Simulation summary

DFT (r2SCAN) gives Ba2Zn2SiAl (P-6m2, hexagonal) a volume per atom of 28.4 Å3/atom.

rVV10 gives AuRhF4 (Cmmm, orthorhombic) a volume per atom of 15.6 Å3/atom.

EAM (force field) gives ZrAg2Au (I4/mmm, tetragonal) (remark: doubtful: it relaxed to a cell whose proportions differ from the given one's by over 8%) a volume per atom of 18.6 Å3/atom.

hybrid DFT (HSE06) predicts that BaAu2Ge2 (I4/mmm, tetragonal) has a volume per atom of 22.8 Å3/atom.

DFT (LDA) predicts that CaGa2Sb2O7 (R32) has a volume per atom of 15.1 Å3/atom.

vdW-DF-cx+U predicts that zirconium molybdate (P-3m1, trigonal) has a volume per atom of 16.3 Å3/atom. Experiment gives ZrMo2O8 (C2/c) a volume of 13.00 Å³/atom (diffraction).

SCAN+rVV10 gives Ca2IrRhAg (Cm, monoclinic) a volume per atom of 20.7 Å3/atom.

hybrid DFT (HSE06) gives HfNb2Si2C5 (P3m1, trigonal) a volume per atom of 12.9 Å3/atom.

optB88-vdW gives Na2SeI4 (I4/mmm, tetragonal) a volume per atom of 37.3 Å3/atom.

hybrid DFT (HSE06) predicts that KCaCO3F (P-6m2) has a volume per atom of 14.5 Å3/atom. In the lab, it shows a volume of 14.34 Å³/atom (295 K, diffraction).

DFT (r2SCAN) gives V3Mn6Al2Ga (Immm, orthorhombic) (remark: doubtful) a volume per atom of 13.9 Å3/atom.

HSE03 predicts that ScTe2 (C2/m) has a volume per atom of 27.1 Å3/atom.

vdW-DF3-opt1 gives SrZn2Si2N (Fmmm, orthorhombic) a volume per atom of 16.9 Å3/atom.

DFT (PBEsol) predicts that BaZrAs2O8 (P-3m1, trigonal) has a volume per atom of 16.2 Å3/atom.

DFT (r2SCAN) predicts that InAl2PBi2 (P3m1) has a volume per atom of 29.9 Å3/atom.

GFN1-xTB (tight binding) gives BN (P-6m2) (+1.5% uniaxial strain along [0001]) a volume per atom of 9.4 Å3/atom. In the lab, unstrained BN (F-43m) shows a volume of 5.91 Å³/atom (diffraction).

hybrid DFT (HSE06) gives CaZn2O3 (Immm, orthorhombic) a volume per atom of 11.6 Å3/atom.

DFT (PBEsol) predicts that Pt2AgAu (P2/m, monoclinic) has a volume per atom of 15.8 Å3/atom.

MACE-MPA-0 (machine-learned potential) gives Sc2NiTl (P4/mmm, tetragonal) a volume per atom of 19.7 Å3/atom.

hybrid DFT (HSE06) predicts that La5SbP4 (Immm) has a volume per atom of 29.0 Å3/atom.

DFT (r2SCAN) predicts that InAl2GaBAs5 (Cm) (+3% biaxial strain in the (001) plane) has a volume per atom of 22.6 Å3/atom.

PET-MAD-S 1.6 (machine-learned potential) gives MgYCuP2 (P3m1, trigonal) a volume per atom of 19.1 Å3/atom.

DFT (PBEsol) predicts that LiAcPb2Se4 (I4/mmm) has a volume per atom of 28.0 Å3/atom.

PET-MAD-S 1.6 (machine-learned potential) gives GaBAsSb (Pmm2, orthorhombic) a volume per atom of 20.4 Å3/atom.